PtP2O7 (P21/c): calculated and measured properties

Volume
- expt.: 12.11 Å³/atom (diffraction)
- calculated, DFT (r2SCAN): 12.21 Å³/atom